Computed values

tetragonal ordered Ge<sub>0.25</sub>Si<sub>0.75</sub> (I-42d), under uniaxial strain of +3% in the [100] direction by r²SCAN (remark: without LO-TO splitting) => highest optical phonon frequency at Γ 491 cm-1; vs observed: Ge0.25Si0.75 (diamond-type random alloy, Fd-3m): highest zone-centre phonon 502 cm⁻¹ (film, 300 K, Raman scattering)
orthorhombic GaOSc<sub>3</sub> (Pmmm) by SevenNet-l3i5 (machine-learned potential) (remark: without LO-TO splitting) => highest optical phonon frequency at Γ 399 cm-1
monoclinic AgAuIn<sub>2</sub>Zr<sub>8</sub> (C2/m), +1% equibiaxial strain in (001) by GGA-PBEsol (remark: without LO-TO splitting) => highest optical phonon frequency at Γ 214 cm-1
Na3Ba3AsSb2 (P-62m) by HSE (remark: without LO-TO splitting) => highest optical phonon frequency at Γ 175 cm-1
tetragonal HfLaOY<sub>2</sub> (P4/mmm) by GGA-PBEsol (remark: without LO-TO splitting) => highest optical phonon frequency at Γ 363 cm-1
W4Ag (I4/m) by GGA-PBEsol (remark: without LO-TO splitting) => highest optical phonon frequency at Γ 196 cm-1
cubic AsBaO<sub>6</sub>ScSr (F-43m) by MACE-MPA-0 (machine-learned potential) (remark: without LO-TO splitting) => highest optical phonon frequency at Γ 694 cm-1
TaRhPt (P63/mmc), on the lattice of TaRhCo by HSE (remark: without LO-TO splitting) => highest optical phonon frequency at Γ 290 cm-1
cubic NiSi (P2<sub>1</sub>3), keeping the NiGe lattice by HSEsol (remark: without LO-TO splitting) => highest optical phonon frequency at Γ 339 cm-1; vs observed: NiSi (Pnma): highest zone-centre phonon 398 cm⁻¹ (film, Raman scattering at room temperature)
trigonal Hg<sub>2</sub>Mg<sub>3</sub>S<sub>6</sub>Zn (P3m1), keeping the Cd<sub>3</sub>Hg<sub>2</sub>ZnS<sub>6</sub> lattice by GGA-PBEsol (remark: without LO-TO splitting) => highest optical phonon frequency at Γ 371 cm-1
Lu2AsTe (R-3m) by GGA-PBEsol (remark: without LO-TO splitting) => highest optical phonon frequency at Γ 206 cm-1
rhombohedral GaIn<sub>3</sub>S<sub>2</sub>Se<sub>2</sub> (R3m) by r2SCAN+D3(BJ)-ATM (remark: without LO-TO splitting) => highest optical phonon frequency at Γ 291 cm-1
Ag2GeMoN4 (I-4) by HSE (remark: without LO-TO splitting) => highest optical phonon frequency at Γ 974 cm-1
tetragonal AlBa<sub>2</sub>Ca (P4mm) by HSE (remark: without LO-TO splitting) => highest optical phonon frequency at Γ 189 cm-1
InTaO4 (C2/m) by r2SCAN+D3(BJ) (remark: without LO-TO splitting) => highest optical phonon frequency at Γ 917 cm-1; vs observed: InTaO4 (P2/c): highest zone-centre phonon 829 cm⁻¹ (powder, Raman scattering)
SnAlF5 (Immm) by MACE-MPA-0 (machine-learned potential) (remark: without LO-TO splitting) => highest optical phonon frequency at Γ 565 cm-1
In3AlP3N (Pmm2) by MACE-MPA-0 (machine-learned potential) (remark: without LO-TO splitting) => highest optical phonon frequency at Γ 477 cm-1
orthorhombic ordered In<sub>0.4</sub>Ga<sub>0.6</sub>N (Imm2) by GFN1-xTB (tight binding) (remark: without LO-TO splitting) => highest optical phonon frequency at Γ 495 cm-1
hexagonal ordered Mg<sub>0.5</sub>Cd<sub>1.5</sub>Pd (P6/mmm), keeping the MgPd<sub>2</sub>Zn<sub>3</sub> lattice by r²SCAN (remark: without LO-TO splitting) => highest optical phonon frequency at Γ 374 cm-1
rhombohedral ordered AlAs<sub>0.2</sub>Sb<sub>0.8</sub> (R3m), under 1.5 GPa by r²SCAN (remark: without LO-TO splitting) => highest optical phonon frequency at Γ 368 cm-1
monoclinic BiO<sub>4</sub>Rb<sub>2</sub>Sb (C2) by GGA-PBEsol (remark: without LO-TO splitting) => highest optical phonon frequency at Γ 585 cm-1
trigonal HgPb<sub>2</sub>SSe<sub>2</sub> (P3m1), keeping the Cd<sub>2</sub>HgSSe<sub>2</sub> lattice by GGA-PBEsol (remark: doubtful: a control may not isolate what it is meant to, or may not be quite as described; without LO-TO splitting) => highest optical phonon frequency at Γ 244 cm-1
trigonal Al<sub>3</sub>AsPSb (P3m1) by LDA (remark: without LO-TO splitting) => highest optical phonon frequency at Γ 431 cm-1
CuTlSe2 (I-42d), on the lattice of CuInSe2 by GGA-PBEsol (remark: without LO-TO splitting) => highest optical phonon frequency at Γ 226 cm-1